Calculated properties

With HSE, we obtain for ErAsO4 (I41/a) (on the lattice of GdAsO4) a net magnetic moment of 0.50 μB per atom.

Calculations on Lu₂Cu₂SrPbS₆ (Amm2, orthorhombic) (+0.75% [100] uniaxial strain) with MACE-MPA-0 (machine-learned potential) yield an energy relative to the unstrained cell of 0.329 meV/atom and a uniaxial stress, positive in tension of 0.661 GPa.

Calculations on Ta8Ru3Zn (P4/mmm) (at 4 GPa) with GGA-PBEsol yield a volume of 16.0 Å³ per atom.

Calculations on ordered NbMo₂.₅W₂.₅ (P2/c, monoclinic) with r²SCAN yield a shortest distance from Mo to its first shell of neighbours of 2.705 Å and a longest distance from Mo to its first shell of neighbours of 2.771 Å.

Calculations on TiNi₄Zn₂Ge (P4/mmm, tetragonal) with r²SCAN yield a formation energy of -0.29 eV per atom.

With GGA-PBEsol, we obtain for Sr₃HfZrO₇ (I4mm, tetragonal) a mean electron effective mass of 0.52 electron masses.

Calculations on rosiaite (PbSb₂O₆) ((0001)-plane biaxial strain: -3%) with GGA-PBEsol yield a computed band gap of 2.27 eV. Experiment gives unstrained PbSb2O6 (P-31m) a band gap of 3.54 eV (powder, UV-vis diffuse reflectance).

Calculations on Fe₂Ga₂O₅ (P3̄m1, trigonal) (spin-restricted) with r2SCAN+rVV10 yield a volume of 10.2 Å³ per atom.

With GGA-PBEsol, we obtain for HfCuF₆ (R3̄, rhombohedral) a net magnetic moment of 0.12 μB per atom.

Calculations on B₃AlN₃Sb (Pm, monoclinic) with r²SCAN yield a density of states within about 0.2 eV of the Fermi level of 0.138 states/eV per atom.

Calculations on In₃Al₂N₃P₂ (Cm, monoclinic) with HSE yield a computed band gap of 0.48 eV.

Calculations on NbW₂Ge₂Si₄ (Fmm2, orthorhombic) (-2.25% [010] uniaxial strain) with GGA-PBEsol yield a density of states within about 0.2 eV of the Fermi level of 0.284 states/eV per atom, an energy relative to the unstrained cell of 10.12 meV/atom and a uniaxial stress, positive in tension of -10.46 GPa.

Calculations on Ru₂Nb₂C₃ (C2/m, monoclinic) with r²SCAN yield a lattice constant a of 10.32 Å, a lattice constant b of 3.227 Å, a lattice constant c of 5.216 Å, a density of 8.434 g/cm³, a mean distance to the nearest neighbour of 2.089 Å and a β of the conventional cell of 105.9 °.

Calculations on Bi3SbSe2Te4 (Pm) (+2% biaxial strain in the (010) plane, other dimensions held) with PBEsol+D3(BJ) yield a computed smallest direct gap of 0.271 eV.

With GGA-PBEsol, we obtain for Mg4SSe2Te (Pmm2) (at 2 GPa) (remark: doubtful) a hole mass (harmonic mean over directions) of 0.630 m_e.

With rev-vdW-DF2, we obtain for PdN₂F₁₄ (I4/m, tetragonal) (ε_biax = +4.5% in the (001) plane, all other strains zero) an energy relative to the unstrained cell of 5.216 meV/atom and a mean in-plane stress, positive in tension of 1.365 GPa.

With GGA-PBEsol, we obtain for hexagonal CrSi₂ (uniaxially strained by +1% along [0001], zero transverse strain) an energy relative to the unstrained cell of 1.479 meV/atom and a uniaxial stress, positive in tension of 4.188 GPa.

With GFN1-xTB (tight binding), we obtain for PbSi7C3Ge5 (R3m) a density of states within about 0.4 eV of the Fermi level of 0.101 states/eV per atom.

Calculations on alpha-Zn₂V₂O₇ (under 1.5 GPa pressure) with GGA-PBEsol yield a volume of 12.9 Å³ per atom. As measured, Zn2V2O7 (C2/m) at ambient pressure has a volume of 12.71 Å³/atom (diffraction).

With r²SCAN, we obtain for Mg₂TaO₃ (P3̄m1, trigonal) a density of states within about 0.2 eV of the Fermi level of 0.141 states/eV per atom, a shear modulus (Hill average) of 127.1 GPa, a Young's modulus (Hill average) of 318.1 GPa, an elastic constant C11 of 383.9 GPa, an elastic constant C12 of 184.7 GPa and an elastic constant C13 of 84.81 GPa.

Calculations on BaPdS2 (Cmcm) (-1% biaxial strain in the (001) plane) with HSE yield a computed band gap of 1.58 eV.

With r2SCAN+D3(BJ), we obtain for GeI₃ (R3̄, rhombohedral) ((101̄0)-plane biaxial strain: -3%) an energy relative to the unstrained cell of 5.237 meV/atom and a mean in-plane stress, positive in tension of -0.650 GPa.

Calculations on YCuS₂ (R3̄m, rhombohedral) with HSE yield a computed smallest direct gap of 3.708 eV and a hole mass (harmonic mean over directions) of 0.558 m_e.

Calculations on LiPtSn (F4̄3m, cubic) with RPA@r2SCAN yield a formation energy of -0.53 eV per atom.